DFT results

compound	space group	measured	method	V/N [Å³ per atom]
Li4AuN	Pmma	-	r2SCAN	14.0
zinc-blende AgI	-	volume 34.31 Å³/atom (diffraction)	r2SCAN	35.5
BiSb2Te	R-3m	-	r2SCAN	31.6
BeNa2H4	P21/m	-	r2SCAN	11.6
CrHgF8	R-3	-	r2SCAN+rVV10	13.5
ordered Ta0.5Nb0.5SeCl	P3m1	-	optB86b-vdW	20.8
Cd2LaSbO6	P42/n	-	r2SCAN	13.4
MgLiCl3	C2/m	-	r2SCAN+rVV10	20.0
LaMgPd2	Fm-3m	-	r2SCAN+rVV10	20.9
Ga2PtRa4	P-3m1	-	r2SCAN	45.3
SnNCl	Pmmn	-	rev-vdW-DF2	19.7
AlBiBr6	R3	AlBiBr6 (P-1): volume 33.22 Å³/atom (diffraction)	r2SCAN+rVV10	31.1
Ca6SnN2Se	P4/mmm	-	HSE06	22.5
LaKCs2Cl6	Fm-3m	-	r2SCAN+rVV10	36.7
maleevite (BaSi2B2O8)	-	volume 11.57 Å³/atom (diffraction)	r2SCAN	11.7
MoO3-II	P21/m	MoO3 (Pnma): volume 12.69 Å³/atom (diffraction)	r2SCAN	13.0
Lu2MgSe4	R-3m	-	HSE06+D3	23.8
HgCdCr2O8	C2/m	-	r2SCAN+rVV10	14.3
Al4Zr2C5	R-3m	Al4Zr2C5 (R3m): volume 11.86 Å³/atom (diffraction)	r2SCAN	12.0
ThCuKS3	Cmcm	-	r2SCAN	25.1
CdLuNaTe3	Cmcm	-	r2SCAN+rVV10	30.7
WOBr3	Immm	-	r2SCAN+D4	25.7
ZnLiAs	Pnma	-	HSE06+D3	15.9
LaBrCl2	P21/m	-	r2SCAN+rVV10	27.7